KNaS2O7 (P-1): theory against experiment

### Volume
| source | value | notes |
|---|---|---|
| r2SCAN+rVV10 | 13.38 Å³/atom | calculated |
| r2SCAN | 13.87 Å³/atom | calculated |
| lab | 14.00 Å³/atom | diffraction |